First-principles data

ordered GaAl0.5In0.5O3 (space group R3) / GGA-PBEsol / lattice constant a: 5.078 Å / lattice constant c: 13.64 Å
ordered Cd0.2Hg0.8Se0.8Te0.2 (space group Imm2) / GGA-PBE / lattice constant a: 4.483 Å / lattice constant b: 4.485 Å / lattice constant c: 31.53 Å
Sn3S4Se2 (space group P-3m1), Br substituting for Se, 1 in 8 / PBE+D3(BJ) / lattice constant a: 3.731 Å / lattice constant c: 17.75 Å / mean distance from the doped site to its 3 nearest neighbours: 2.882 Å / change in volume per atom: 0.290 %
cesium triiodide (CsI3) (space group Pnma) / GGA-PBE / lattice constant a: 11.27 Å / lattice constant b: 7.250 Å / lattice constant c: 10.50 Å; vs lab value: a = 11.09, b = 6.86, c = 9.98 Å (diffraction, on the paper's own axes)
ordered Ba0.5Ca0.5Si2 (space group C2221) / GGA-PBEsol / lattice constant a: 9.104 Å / lattice constant b: 9.298 Å / lattice constant c: 6.523 Å / density: 3.486 g/cm³ / mean distance to the nearest neighbour: 2.641 Å / shortest distance between two atoms: 2.353 Å
Cu2AgTaSe4 (space group P-42m), Mo substituting for Ta, 1 in 4 / GGA-PBEsol / lattice constant a: 5.639 Å / lattice constant c: 6.010 Å / mean distance from the doped site to its 4 nearest neighbours: 2.423 Å / change in volume per atom: -0.425 %
Ag, (0001) film, about 7 Å thick / GGA-PBEsol / lattice constant a: 2.852 Å / mean distance to the nearest neighbour: 2.852 Å / height between the outermost atoms: 4.667 Å
hexagonal diamond Si (space group P63/mmc) / GGA-PBEsol / lattice constant a: 3.826 Å / lattice constant c: 6.327 Å; vs lab value: a = 3.8, c = 6.28 Å (Si(IV), hexagonal hP4, 293 K, metastable phase)
Rh2Al5 (space group P63/mmc) / GGA-PBEsol / lattice constant a: 7.880 Å / lattice constant c: 7.828 Å; vs lab value: a = 7.893, c = 7.854 Å (D8_11)
SZO (SrZrO3) (space group Imma), Bi replacing Zr, 1 out of 6 / GGA-PBE / lattice constant a: 5.914 Å / lattice constant b: 8.294 Å / lattice constant c: 5.909 Å / mean distance from the doped site to its 6 nearest neighbours: 2.229 Å / change in volume per atom: 2.262 %
GeSb2Se2Te2 (space group Cm) / rVV10 / lattice constant a: 27.33 Å / lattice constant b: 4.221 Å / lattice constant c: 7.306 Å / density: 5.769 g/cm³ / mean distance to the nearest neighbour: 2.877 Å / β of the conventional cell: 95.05 °
thortveitite (scandium disilicate) (space group C2/m), In replacing Sc, 1 out of 6 / GGA-PBE / lattice constant a: 6.586 Å / lattice constant b: 8.617 Å / lattice constant c: 4.742 Å / mean distance from the doped site to its 6 nearest neighbours: 2.207 Å / change in volume per atom: 0.868 %
FeGa (space group Pm-3m), Pb replacing Ga, 1 out of 16 / r²SCAN / lattice constant a: 2.989 Å / mean distance from the doped site to its 8 nearest neighbours: 2.761 Å / change in volume per atom: 5.508 %
Mn3O4 (space group I41/amd) / GGA-PBEsol / lattice constant a: 5.662 Å / lattice constant c: 9.392 Å; vs lab value: a = 5.763, c = 9.469 Å (tetragonal spinel, 298 K, synchrotron powder XRD)
NaMoO2 (space group R-3m) / GGA-PBEsol / lattice constant a: 2.827 Å / lattice constant c: 17.73 Å / density: 6.127 g/cm³ / mean distance to the nearest neighbour: 2.162 Å / shortest distance between two atoms: 2.121 Å; vs lab value: a = 2.92, c = 17.12 Å (α-NaFeO2 type)
AlB2P3 (space group P3m1), Pb replacing Al, 1 out of 4 / GGA-PBE / lattice constant a: 3.395 Å / lattice constant c: 8.908 Å / mean distance from the doped site to its 4 nearest neighbours: 2.566 Å / change in volume per atom: 1.821 %
Ga2GeTe (space group R3m) / DFT-LDA / lattice constant a: 4.153 Å / lattice constant c: 20.47 Å / density: 5.534 g/cm³ / mean distance to the nearest neighbour: 2.491 Å / shortest distance between two atoms: 2.417 Å
ordered W0.5Mo0.5S2 (space group Cm) / PBE+D3(BJ) / lattice constant a: 12.16 Å / lattice constant b: 3.155 Å / lattice constant c: 5.466 Å / density: 6.537 g/cm³ / mean distance to the nearest neighbour: 2.401 Å / β of the conventional cell: 98.62 °
TiFeI6 (space group R3) / rVV10 / lattice constant a: 6.996 Å / lattice constant c: 19.68 Å / density: 5.168 g/cm³ / mean distance to the nearest neighbour: 2.790 Å / mean spacing of the layers: 6.559 Å
ordered BaZr0.5Ti0.5O3 (space group Amm2) / GGA-PBE / lattice constant a: 8.144 Å / lattice constant b: 5.917 Å / lattice constant c: 5.965 Å
ecandrewsite (zinc metatitanate), Sb replacing Ti, 1 out of 8 / r²SCAN / lattice constant a: 5.109 Å / lattice constant c: 13.88 Å / mean distance from the doped site to its 6 nearest neighbours: 2.007 Å / change in volume per atom: 1.525 %
rosiaite-type strontium metaantimonate / GGA-PBEsol / lattice constant a: 5.300 Å / lattice constant c: 5.370 Å / density: 5.429 g/cm³ / mean distance to the nearest neighbour: 2.064 Å / mean distance from Sb to its 6 nearest neighbours: 2.005 Å; vs lab value: a = 5.272, c = 5.366 Å
ordered Cd0.5Hg0.5S0.5Se0.5 (space group R3m), Bi replacing Hg, ε_biaxial = -3%, strain plane (0001) in the ordered-cell basis, doping level 1/7 / GGA-PBEsol / lattice constant a: 4.110 Å / lattice constant c: 21.80 Å / mean distance from the doped site to its 4 nearest neighbours: 2.724 Å / change in volume per atom: 2.333 %
ordered AlP0.5As0.5 (space group Pm) / r²SCAN / lattice constant a: 6.825 Å / lattice constant b: 3.941 Å / lattice constant c: 9.653 Å / β of the conventional cell: 90.01 °